Computed values

| Crystal | Space group | Case | Functional | Shear modulus [GPa] | Young's modulus [GPa] | experiment |
|---|---|---|---|---|---|---|
| trigonal Mg5CdO6 | P-3m1 | - | r²SCAN | 109 | 267 | - |
| orthorhombic La11Cu4In9 | Cmmm | - | r2SCAN+rVV10 | 26 | 68 | - |
| monoclinic SrWN3 | P2_1/c | - | r2SCAN+rVV10 | 46 | 118 | - |
| tetragonal La2Sc2Si2O | I4/mmm | - | PBEsol | 52 | 130 | - |
| cubic Cu4HfTe4 | P-43m | - | r²SCAN | 26 | 69 | - |
| G-phase Zr6Co16Ge7 | - | - | r²SCAN | 101 | 255 | - |
| trigonal GeO2 | P-31m | - | r2SCAN+U | 152 | 381 | GeO2 (amorphous): Young's modulus 43.1 GPa; GeO2 (rutile structure, P42/mnm): shear modulus 150.8 GPa (298 K, isotropic average) |
| tetragonal ZrPt6Ga | P4/mmm | - | r²SCAN | 83 | 223 | - |
| tetragonal Ni2Te | P4/nmm | no spin | r2SCAN+rVV10 | 41.1 | 112 | - |
| tetragonal Nb2Si | I4/mcm | - | r²SCAN | 107 | 273 | - |
| orthorhombic Co2Ge3O8 | Pmn2_1 | - | r²SCAN | 69 | 182 | - |
| Sr3TiO5 | I4/mcm | - | r²SCAN | 48 | 121 | - |
| tetragonal Pd7InAs2 | I4/mmm | - | r²SCAN | 42 | 114 | - |
| CaFe2O4-type CaCo2O4 | - | - | r²SCAN | 130 | 326 | - |
| hexagonal Sc3ZrB8 | P6/mmm | - | r²SCAN | 213.5 | 476 | - |
| monoclinic TiW3P4 | Pm | - | r²SCAN | 117 | 291 | - |
| orthorhombic CaPb3Te4 | Cmmm | - | r2SCAN+rVV10 | 26 | 65 | - |
| Ta2AlC MAX phase | P63/mmc | - | r²SCAN | 129 | 321 | shear modulus 121 GPa (211 MAX phase), Young's modulus 292 GPa (polycrystal, experiment) |
| triclinic AgBiP2S6 | P-1 | - | r2SCAN+rVV10 | 18 | 44 | - |
| rhombohedral SrSn3S4 | R-3m | - | r²SCAN | 32 | 80 | - |
| orthorhombic Ba2U2O7 | Imma | - | r2SCAN+U | 54 | 138 | - |
| beta-HfMo2O8 | C2/c | - | r2SCAN+rVV10 | 51 | 132 | - |
| orthorhombic Tl2PdSe2 | Pbam | - | r2SCAN+rVV10 | 11 | 31 | - |
| monoclinic HgFe2(AsO4)2(OH)2 | P2_1/c | - | r2SCAN+U | 43 | 111 | - |